Computed values

PBEsol gives monoclinic Sc2InAl2N5(100) (space group C2/m) (slab thickness = 13.2 Å) a computed band gap of 0.39 eV. Experiment gives Co2MnSi (Fm-3m) a volume of 11.09 Å³/atom (diffraction). LDA predicts that Heusler Co2MnSi (space group Fm-3m) has a volume of 10.5 Å³/atom.